DFT results

| compound | space group | case | measured | functional | remark | result |
|---|---|---|---|---|---|---|
| Pb2ZrHfO6 | P4/mmm | - | - | PBE | doubtful | mean electron mass 0.27 m_e |
| cadmoselite (CdSe) | - | biaxially strained by +0.75% in the (0001) plane | - | PBE | without LO-TO splitting | top optical phonon 172 cm-1 |
| WMoAl10 | P312 | at 4 GPa | - | PET-OMat-S (machine-learned potential) | - | volume 15.0 Å³/atom |
| HFeO2 | Cmcm, no. 63 | initial symmetry C2/m | - | PBEsol | - | calculated band gap 0.00 eV |
| BaHf3O6 | R32, no. 155 | lattice fixed to that of BaTi3O6 | - | PBEsol | - | density of states within about 0.2 eV of the Fermi level 0.650 states/eV per atom |
| Cs2AgSbBr6 | P4/mmm | P4/mmm order with 33% unlike pairs | - | PBEsol | - | density of states within about 0.4 eV of the Fermi level 0.114 states/eV per atom; energy relative to the Fm-3m order 41.36 meV/atom |
| TiRuIrAl | P4mm, no. 99 | - | - | PET-OMat-S+D3(BJ) (machine-learned potential) | - | volume 13.8 Å³/atom |
| δ2-MoN | - | biaxially strained by +4.5% in the (0001) plane | - | PBE | - | strain normal to the (0001) plane -2.490 % |
| MoSe2 | - | sheet, +2% biaxial strain in its plane | - | LDA | - | ionization energy 5.67 eV |
| wurtzite BN | - | -1.2% [1-100] uniaxial strain | unstrained BN (F-43m): volume = 5.91 Å³/atom (diffraction) | LDA | - | volume 5.7 Å³/atom |
| 2H-Ge | - | - | Ge (Fd-3m): volume = 22.64 Å³/atom (298 K, diffraction) | r2SCAN | - | volume 22.9 Å³/atom |
| SiSn | Cm, no. 8 | biaxially strained by +1% in the (100) plane | - | PET-OMAD-S (machine-learned potential) | - | volume 27.0 Å³/atom |
| Ti2SiGe | Pmmm, no. 47 | - | - | MACE-MPA-0 (machine-learned potential) | without LO-TO splitting | top optical phonon 344 cm-1 |
| rock-salt LaS | Fm-3m | - | - | PBEsol | - | density of states within about 0.2 eV of the Fermi level 0.550 states/eV per atom; mean Fermi velocity 7.188 10⁵ m/s |
| NbWS2Se2 | P-6m2, no. 187 | - | - | RPBE | - | calculated band gap 0.00 eV |
| CoNiSn4 | R-3m, no. 166 | - | - | PET-OMat-S (machine-learned potential) | - | bulk modulus 84 GPa |
| Co2Ni3Si10 | I4/mmm, no. 139 | - | - | PBEsol | - | elastic constant C33 242.6 GPa; elastic constant C44 107.0 GPa |
| Mg3ZnO4 | Pm-3m | - | - | AM05 | doubtful: it includes the strain energy of another functional's geometry | energy relative to the R3m structure -66.22 meV/atom |
| Ba4ZrSnO8 | C2/m, no. 12 | - | - | WC | - | mean electron mass 0.47 m_e |
| HfZr2CN2 | C2/c, no. 15 | - | - | PBE | - | density 9.028 g/cm³; mean distance to the nearest neighbour 2.285 Å; lattice constant a 5.650 Å; lattice constant b 9.802 Å; lattice constant c 5.644 Å; β of the conventional cell 109.3 ° |
| InGaN2 | Pmn21 | +2% biaxial strain in the (001) plane, other dimensions held | In0.5Ga0.5N (alloy, wurtzite, P63mc): band gap = 1.75 eV (film, 295 K, optical absorption) | PBE0@PBE | - | calculated band gap 1.75 eV |
| YNbO4 | Cmmm, no. 65 | - | - | SevenNet-0 (machine-learned potential) | - | lowest optical phonon at the zone centre (negative if imaginary) -119.0 cm⁻¹ |
| MgSn3S4 | Pmm2, no. 25 | external pressure of 4.5 GPa | - | LDA | - | calculated band gap 0.00 eV |
| Pb3ZrHf2O9 | Cm, no. 8 | - | - | PBEsol | - | lowest optical phonon at the zone centre (negative if imaginary) 33.39 cm⁻¹ |
| CdMnTe2 | Cm, no. 8 | - | CdMnTe2 (alloy, F-43m): band gap = 2.2 eV (293 K, optical absorption edge) | PBEsol | - | calculated band gap 0.92 eV |
| NbCo2Ni | P4/mmm | - | - | r²SCAN+rVV10 | - | net moment 0.22 μB/atom |
| Ge2SiN4 | R3m, no. 160 | (0001) in-plane biaxial strain of +1.5%, no out-of-plane cell relaxation | - | PBE+D3 | - | calculated band gap 1.82 eV |
| NaLiNb2O6 | R3 | - | - | PBE | - | hole mass (harmonic mean over directions) 2.889 m_e |
| Ti2CSi | Pmm2, no. 25 | - | - | r2SCAN | - | density of states within about 0.2 eV of the Fermi level 0.488 states/eV per atom; mean Fermi velocity 2.588 10⁵ m/s |
| Ti2NbCu3 | P3m1, no. 156 | external pressure of 15 GPa | - | PBEsol | - | density of states within about 0.2 eV of the Fermi level 0.959 states/eV per atom |
| cubic perovskite CaSnO3 | Pm-3m, no. 221 | - | - | PBEsol | doubtful | hole mass (harmonic mean over directions) 1.006 m_e |
| MnFeCo2 | Cmm2 | - | - | MEAM (force field) | - | lowest optical phonon at the zone centre (negative if imaginary) 29.88 cm⁻¹ |